According to HSE06, Ga2InP3 [No. 119] ((001) plane strained biaxially by +3%) has a calculated direct band gap of 1.722 eV.
According to HSE06, Cd2O4Pb [No. 12] has a calculated direct band gap of 1.318 eV.
According to HSE06, LaYO4 [P1] has a calculated direct band gap of 4.803 eV.
At the evGW0@PBEsol level, Cd2SSe [I-42d] shows a calculated direct band gap of 1.455 eV.
At the HSE06 level, SrCoO6Br [P312] (on the lattice of SrCoO6I) shows a calculated direct band gap of 3.423 eV.
At the r2SCAN level, Ga3In2N5 [No. 160] shows a calculated direct band gap of 0.529 eV. As measured, Ga3In2N5 (alloy, P63mc) has a band gap of 2.05 eV (film, optical transmission).
At the HSE06 level, GeS2Se4Sn2 [No. 156] (fixed NbSn2S2Se4 cell) shows a calculated direct band gap of 1.106 eV.
According to evGW0@PBEsol, AlPSi [No. 156] (under uniaxial strain of -1.5% in the [0001] direction) has a calculated direct band gap of 2.581 eV.
According to r2SCAN, Ga3InP4 [No. 6] (pressurized to 1.5 GPa) has a calculated direct band gap of 1.469 eV.
At the r2SCAN level, K2SnSrTe4 [No. 121] (under uniaxial strain of -0.75% in the [100] direction) shows a calculated direct band gap of 1.268 eV.
At the HSE12 level, Cd3Mg2Te5 [No. 119] shows a calculated direct band gap of 2.421 eV. As measured, Cd0.6Mg0.4Te (alloy, F-43m) has a band gap of 2.35 eV (film, 5 K).
According to AM05, O3Sr2Zn [No. 71] has a calculated direct band gap of 1.193 eV.
At the HSE06 level, BiCs2Mg2P [No. 99] shows a calculated direct band gap of 1.399 eV.
According to LC-ωPBE, yttrium oxyorthogermanate [No. 36] (fixed Bi2GeO5 cell) has a calculated direct band gap of 9.785 eV.
At the HSE06 level, 1T-hafnium diselenide ([1-100], [11-20] shear strain component = +1.8%) shows a calculated direct band gap of 2.105 eV. When unstrained HfSe2 (1T, P-3m1) is measured, the smallest direct gap is 2.02 eV (reflectivity).
According to HSE06+D3(BJ), CH2N4 [No. 1] (pressurized to 2 GPa) has a calculated direct band gap of 7.001 eV.
At the N12-SX level, Al4N3P [No. 215] ((001) plane strained biaxially by +2.25%) shows a calculated direct band gap of 0.566 eV.
At the LDA level, gallium antimonide [No. 136] (remark: doubtful: the gap is so narrow that the bands may be crossed or inverted) shows a calculated direct band gap of 0.150 eV. Measurements on GaSb (F-43m) find a band gap of 0.67 eV (298 K).
According to GW (G₀W₀@r2SCAN), Ga5P4Sb [No. 160] (pressurized to 4.5 GPa) (remark: doubtful) has a calculated direct band gap of 0.974 eV.
According to HSE06, MgS4W [No. 13] ((100) plane strained biaxially by -3%) has a calculated direct band gap of 0.583 eV, an elastic strain energy of 13.68 meV per atom and a mean in-plane normal stress in the tension-positive convention of -3.615 GPa.
According to HISS, InSe2Y [No. 160] has a calculated direct band gap of 2.616 eV.
According to HSE06, CaCdClIO2Pb [No. 8] has a calculated direct band gap of 4.145 eV.
According to WC, AsOYZn [No. 129] has a calculated direct band gap of 1.132 eV. When AsOYZn (P4/nmm) is measured, the band gap is 1.9 eV (optical).
According to HSE06, MgSO4 [I41/amd] has a calculated direct band gap of 8.034 eV.
According to WC, AlPSe4 [No. 82] (fixed AlPS4 cell) has a calculated direct band gap of 1.449 eV.
At the HSE06+D3(BJ) level, Al2Mg2Se5 [No. 164] shows a calculated direct band gap of 2.228 eV.
According to PBEsol, Br2CsF2Rb [No. 107] (pressurized to 1 GPa) has a calculated direct band gap of 2.515 eV.
According to HSE06, ILi2O6Y [No. 148] (pressurized to 8 GPa) has a calculated direct band gap of 5.384 eV.
At the PBEsol level, BeCd4Te5 [No. 160] (under uniaxial strain of +2% in the [0001] direction) shows a calculated direct band gap of 0.766 eV.
According to HSE06, Ag2MgSe4Sn [No. 111] (fixed MgAg2SnS4 cell) has a calculated direct band gap of 1.116 eV.
At the LDA level, Al4As3In2P3 [No. 156] ((0001) plane strained biaxially by +2%) (remark: doubtful: the result may owe much to the strain of another method's geometry) shows a calculated direct band gap of 0.703 eV.
At the HSE06 level, Mg2N3P [No. 36] (under uniaxial strain of +0.5% in the [001] direction) shows a calculated direct band gap of 5.829 eV.